InTe (space group R-3m), -2.4% biaxial strain in the (0001) plane by r2SCAN+D3(BJ) (remark: doubtful: two programs disagree under rev-vdW-DF2) => calculated Eg 0.81 eV [measured: unstrained InTe (I4/mcm): band gap = 0.22 eV (polycrystal, optical absorption)]